First-principles data

| Compound | Space group | Method | Modulus of rigidity (G) [GPa] | Modulus of elasticity in tension [GPa] | experiment |
|---|---|---|---|---|---|
| inverse perovskite Ba3PbO | - | r2SCAN+rVV10 | 29 | 69 | - |
| In31ZrN32 | Pm-3m, #221 | r²SCAN | 105 | 265 | - |
| LaIr5 | P6/mmm | GGA-PBEsol | 93 | 248 | - |
| BaPb3O4 | P-3m1, #164 | r2SCAN+rVV10 | 11 | 30 | - |
| AgGe63 | P-43m, #215 | r²SCAN | 40 | 101 | - |
| orthorhombic LiCuVO4 | - | r²SCAN | 52 | 134 | - |
| Rb4HgP2 | R-3m | r²SCAN | 7 | 19 | - |
| SmTiO3Cl | C2/m, #12 | r2SCAN+rVV10 | 43 | 113 | - |
| Zr2TiC2 | C2/m | r²SCAN | 120 | 293 | - |
| Magnéli phase V5O9 | P-1 | r2SCAN+U+rVV10 | 90 | 235 | - |
| NaB6 | Pm-3m, #221 | GGA-PBEsol | 79 | 200 | - |
| BaNi2Cd | Pmma, #51 | r²SCAN | 26 | 65 | - |
| Na2Rh12Ge7 | P-6, #174 | r²SCAN | 56 | 152 | - |
| CaNiSiN | P4/nmm | r²SCAN | 64 | 165 | - |
| SmNi4Sn2 | I4/mcm, #140 | r²SCAN | 34 | 95 | - |
| cubic SrTiO3 | - | r2SCAN+rVV10 | 109 | 271 | shear modulus = 115 GPa, Young's modulus = 285 GPa |